DFT results

crystal, symmetry, case, functional, remark, result, experiment
α-quartz SiO2, -, -, LDA, doubtful: it includes the strain energy of another functional's geometry, energy relative to the P41212 structure -25.87 meV/atom, -
HfGeO4, #125, -, TASK, doubtful, mean electron mass 0.56 m_e, -
WSiO4, Pnc2, -, r2SCAN, -, volume 9 Å³/atom, -
Ni2AuSn, P4/mmm, -, PBE, -, lattice constant a 4.135 Å; lattice constant c 3.499 Å; density 12.02 g/cm³; mean distance to the nearest neighbour 2.708 Å; shortest distance from Au to its first shell of neighbours 2.708 Å; longest distance from Au to its first shell of neighbours 2.924 Å, -
cubic TiCaO3, -, -, PBEsol, -, volume 11 Å³/atom, TiCaO3 (Pnma): volume 11.18 Å³/atom (diffraction)
TiRuIrAl, P4mm, -, PET-MAD-S 1.6 (machine-learned potential), -, elastic constant C44 99.59 GPa; Poisson's ratio (Hill average) 0.260; longitudinal speed of sound in a polycrystal 5.676 km/s; transverse speed of sound in a polycrystal 3.231 km/s; elastic Debye temperature 442.9 K, -
Ni4PdSi10, #71, -, PET-OMat-S (machine-learned potential), -, volume 14 Å³/atom, -
W3NbS7Se, #6, +2% biaxial (001) strain at constant perpendicular cell length, r2SCAN+rVV10, "doubtful: the average over energy may be far from the value at the Fermi level itself, and can even change the other way", density of states within about 0.4 eV of the Fermi level 0.214 states/eV per atom, -
V2Ti4HfN7, #160, under biaxial strain of -0.75% in the (0001) plane, PBEsol, -, "density of states within about 0.4 eV of the Fermi level 0.490 states/eV per atom; energy relative to the unstrained cell 1.744 meV/atom; mean in-plane stress, positive in tension -4.013 GPa", -
Ge3Sn, P-4m2, -2% biaxial strain in the (100) plane, LDA, -, "density of states within about 0.2 eV of the Fermi level 0.055 states/eV per atom; energy relative to the unstrained cell 8.296 meV/atom; mean in-plane stress, positive in tension -2.707 GPa", -
AlGaO3, #8, -, PBE, doubtful: it includes the strain energy of another functional's geometry, energy of formation -2.3 eV/atom, -
SO6I2, C2/c, -, PBE+D3(BJ), -, calculated smallest direct gap 2.005 eV, -